{"compound": "monoclinic ordered Hf0.5Zr0.5Se2", "space_group": "P21/m", "system": "-2% [100] uniaxial strain", "method": "GLLB-SC", "electron effective mass [electron masses]": 0.40}
{"compound": "trigonal HfSSe", "space_group": "P3m1", "system": "+1.5% biaxial (0001) strain at constant perpendicular cell length", "method": "GW (G₀W₀@PBE)", "computed smallest direct gap [eV]": 2.513}
{"compound": "Sr2TiSnO6", "space_group": "Fm-3m", "system": "on the lattice of Sr2ZrSnO6", "method": "r2SCAN", "mean distance to the nearest neighbour [Å]": 2.196, "mean distance from the Ti site to its 6 nearest neighbours [Å]": 2.008}
{"compound": "rhombohedral Sc2Pt8GaSb", "space_group": "R3m", "system": "under 6 GPa pressure", "method": "PBEsol", "lattice constant a [Å]": 5.208, "lattice constant c [Å]": 25.71, "density [g/cm³]": 15.19, "mean distance to the nearest neighbour [Å]": 2.683, "shortest distance from Sc to its first shell of neighbours [Å]": 2.855, "longest distance from Sc to its first shell of neighbours [Å]": 3.428}
{"compound": "MgCdTe2", "space_group": "R3m", "method": "PBE", "hole mass (harmonic mean over directions) [m_e]": 0.268}
{"compound": "monoclinic ordered Sc0.25In0.75N", "space_group": "Cm", "system": "(001) in-plane biaxial strain of +1.6%", "method": "PET-OMat-S+D3(BJ) (machine-learned potential)", "volume [Å³ per atom]": 15.6}
{"compound": "tetragonal Fe2Co2Ni", "space_group": "I4mm", "system": "sheared by +1.2% between the [110] and [001] axes", "method": "MACE-MPA-0 (machine-learned potential)", "energy relative to the unstrained cell [meV/atom]": 0.680, "shear stress [GPa]": 1.568}
{"compound": "tetragonal Al2Sc5N7", "space_group": "I-4m2", "method": "PW91", "formation energy [eV per atom]": -1.76}
{"compound": "hexagonal ZrSiC2", "space_group": "P63mc", "system": "+3% biaxial (0001) strain at constant perpendicular cell length", "method": "PET-OMat-S+D3(BJ) (machine-learned potential)", "energy relative to the unstrained cell [meV/atom]": 25.14, "mean in-plane stress, positive in tension [GPa]": 9.525}
{"compound": "HfTiSi2O8", "space_group": "Immm", "method": "PBE", "volume [Å³ per atom]": 9.9}
{"compound": "monoclinic AgAlAs2P2", "space_group": "C2", "system": "under 0.5 GPa pressure", "method": "PBEsol", "longest distance from Al to its first shell of neighbours [Å]": 2.535, "change in volume [%]": -0.815}
{"compound": "MgZn3Se4", "space_group": "P3m1", "system": "+3% biaxial strain in the (0001) plane", "method": "PET-OMAD-S (machine-learned potential)", "volume [Å³ per atom]": 24.2}
{"compound": "hexagonal MoSSe", "space_group": "P-6m2", "method": "PET-OMat-S (machine-learned potential)", "remark": "doubtful: it includes the strain energy of another functional's geometry", "formation energy [eV per atom]": -0.75}
{"compound": "monoclinic OsIrSe4", "space_group": "P2/m", "system": "under 1 GPa pressure", "method": "LDA", "density of states within about 0.2 eV of the Fermi level [states/eV per atom]": 0.883}
{"compound": "trigonal Fe3CoPtNi", "space_group": "P3m1", "system": "-2.25% biaxial (0001) strain at constant perpendicular cell length", "method": "PBEsol", "density of states within about 0.2 eV of the Fermi level [states/eV per atom]": 1.103, "spin polarisation near the Fermi level [%]": 16.16, "largest spin moment on one atom [μB]": 2.409}
{"compound": "tetragonal Gd2MnFeSi2", "space_group": "P-4m2", "method": "PBEsol", "density [g/cm³]": 7.551, "mean distance to the nearest neighbour [Å]": 2.542, "lattice constant a [Å]": 3.973, "lattice constant c [Å]": 6.708, "mean distance from the Gd site to its 8 nearest neighbours [Å]": 2.937}
{"compound": "hexagonal MoPI", "space_group": "P-6m2", "system": "under 1.5 GPa pressure", "method": "PBE+D3(BJ)", "change in volume [%]": -2.135}
{"compound": "monoclinic ordered W0.5Mo0.5SSe", "space_group": "Pm", "system": "+3% biaxial (001) strain at constant perpendicular cell length", "method": "HSE06@PBE", "computed smallest direct gap [eV]": 1.745, "measured": "W0.5Mo0.5SSe (alloy, P63/mmc): optical gap = 1.74 eV (nanostructure, UV-Vis absorbance)"}
{"compound": "trigonal BaAlSiH", "space_group": "P3m1", "system": "(0001) in-plane biaxial strain of -1.6%", "method": "PET-MAD-S 1.6 (machine-learned potential)", "energy relative to the unstrained cell [meV/atom]": 4.406, "mean in-plane stress, positive in tension [GPa]": -2.134}
{"compound": "orthorhombic ordered Ga0.75Al0.25P", "space_group": "Amm2", "system": "under 3 GPa pressure", "method": "PBE", "computed smallest direct gap [eV]": 1.563}
{"compound": "trigonal BiTaPI", "space_group": "P3m1", "method": "LDA", "remark": "doubtful: it includes the strain energy of another functional's geometry", "formation energy [eV per atom]": -0.02}
{"compound": "O3-sodium cobalt oxide", "method": "GLLB-SC", "hole mass (harmonic mean over directions) [m_e]": 3.775}
{"compound": "ZrPtSe4", "space_group": "P2/m", "method": "rVV10", "remark": "without LO-TO splitting", "highest zone-center phonon [cm⁻¹]": 223}
{"compound": "orthorhombic Tl4HgVO5", "space_group": "Cmcm", "method": "PBE+U", "lattice constant a [Å]": 10.21, "lattice constant b [Å]": 7.371, "lattice constant c [Å]": 11.38}
{"compound": "KBiTe2", "space_group": "R-3m", "system": "+1.6% biaxial strain in the (0001) plane, other dimensions held", "method": "PBE", "energy relative to the unstrained cell [meV/atom]": 3.556, "mean in-plane stress, positive in tension [GPa]": 0.906}
{"compound": "wurtzite H4NF", "method": "HSE06@PBE", "computed smallest direct gap [eV]": 8.501}
{"compound": "trigonal LaBiAl2O6", "space_group": "P-3m1", "method": "HSE06@PBE", "computed smallest direct gap [eV]": 3.852}
{"compound": "monoclinic Si2CGe", "space_group": "Pm", "method": "PBEsol", "volume [Å³ per atom]": 15.8}
{"compound": "wurtzite Si0.5Ge0.5", "method": "LDA", "remark": "doubtful: it includes the strain energy of another functional's geometry", "energy relative to the Pmm2 structure [meV/atom]": 13.41}
{"compound": "CdSe (cadmium selenide)", "system": "2D sheet", "method": "PET-OMAD-S (machine-learned potential)", "mean in-plane Young's modulus of the sheet [N/m]": 25.90}
{"compound": "Nb2RuNiSi2", "space_group": "R-3m", "method": "MACE-MPA-0 (machine-learned potential)", "lowest optical phonon at the zone centre (negative if imaginary) [cm⁻¹]": 90.65}
{"compound": "Sr2TiZrO6", "space_group": "I4/m", "method": "SevenNet-0+D3(BJ) (machine-learned potential)", "volume [Å³ per atom]": 13.0}